Computed values

At the DFT (PBE) level, magnesium dititanate (MgTi$_2$O$_5$) (No. 36) shows a volume per atom of 11.7 Å^3/atom. Experiment gives MgTi2O5 (Cmcm) a volume of 11.37 Å³/atom (diffraction).
At the DFT (PBE) level, ZnCdMgO$_3$ (No. 44) (uniaxial [100] strain of -3%) shows a strain energy of 4.050 meV atom⁻¹ and a uniaxial stress (tension positive) of -3.133 GPa.
According to HSE06@PBE, ordered Mg$_{0.5}$Zn$_{0.5}$SnO$_3$ (No. 146) has a theoretical band gap of 3.79 eV.
According to DFT (PBE), Y$_2$La (No. 187) (uniaxial [11-20] strain of +1.2%) has a D(E) averaged from about 0.2 eV below to about 0.2 eV above E$_F$ of 1.885 states/eV per atom, a strain energy of 0.704 meV atom⁻¹ and a uniaxial stress (tension positive) of 0.595 GPa.
According to DFT (PBE), VCoCa$_2$O$_6$ (No. 123) has a volume per atom of 10.8 Å^3/atom.
According to DFT (r2SCAN), V4CN3 (P3m1) (at 1.5 GPa) has a ΔV/V$_0$ of -0.668 %.
At the PET-OMat-S (machine-learned potential) level, TiTaPt2Si4 (P2/m) shows a VRH shear modulus G of 72.49 GPa and an E$_{Hill}$ of 188.8 GPa.
At the GFN1-xTB (tight binding) level, ordered W$_{0.25}$Mo$_{0.75}$S$_2$ (No. 25) (remark: doubtful: it relaxed to a cell whose proportions differ from the given one's by over 8%; without LO-TO splitting) shows a maximum zone-center phonon frequency (no LO-TO splitting) of 428 cm⁻¹.
According to DFT (PBEsol), ordered TiPtSi$_{0.5}$Ge$_{0.5}$ (No. 115) has a direction-averaged hole mass m$_h$ (harmonic mean) of 0.698 m₀, a VRH shear modulus G of 68.93 GPa, an E$_{Hill}$ of 182.6 GPa, a C$_{11}$ of 279.3 GPa and a C$_{12}$ of 98.06 GPa.
At the DFT (r2SCAN) level, Al3PAs2 (Imm2) shows a formation energy per atom of -0.67 eV per atom.
According to MACE-MPA-0 (machine-learned potential), Ga$_3$PAsSb (No. 156) has a C$_{44}$ of 27.57 GPa, a Poisson's ratio ν$_H$ in the Hill approximation of 0.281, a Vickers hardness predicted by an empirical model of 4.499 GPa, a longitudinal sound velocity v$_l$ (polycrystalline) of 4.468 km s⁻¹, an aggregate shear-wave velocity V$_S$ of 2.466 km s⁻¹ and a Debye temperature Θ$_D$ from the average sound velocity of 281.0 K.
According to DFT (PBE), ordered Hf$_{0.4}$Zr$_{0.2}$Ti$_{0.4}$N (No. 8) has a D(E) averaged from about 0.2 eV below to about 0.2 eV above E$_F$ of 0.401 states/eV per atom.
At the DFT (PBEsol) level, WHfO$_5$ (No. 31) shows a volume per atom of 14.1 Å^3/atom.
According to DFT (PBE), HfGeSi$_2$O$_8$ (No. 119) (biaxial ε$_∥$ = +0.8%, (001) plane) has a length of lattice vector a of 6.497 angstrom, a c of 5.998 angstrom, a mass per unit volume of 5.710 g/cc, a mean NN distance of 1.715 angstrom, a minimum distance from O to its nearest neighbors of 1.633 angstrom and a distance from oxygen to the furthest atom in its first coordination sphere of 1.655 angstrom.
At the DFT (PBE) level, NbHfN$_2$ (No. 187) shows a Debye temperature Θ$_D$ from the average sound velocity of 580.1 K.
According to DFT (PBE), CsPbSnI5 (Fmmm) has a direction-averaged hole mass m$_h$ (harmonic mean) of 1.989 m₀.